First-principles data

Na2Cu2ZrSe4 (No. 12) / DFT (PBEsol) (remark: without LO-TO splitting) / top optical phonon 229 cm⁻¹
GaTe (No. 166), +1.5% uniaxial strain along [11-20], other dimensions held / r²SCAN+D3(BJ) (remark: without LO-TO splitting) / top optical phonon 288 cm⁻¹ [observed: unstrained GaTe (monoclinic layered, C2/m): highest zone-centre phonon 280 cm⁻¹ (300 K, Raman spectroscopy)]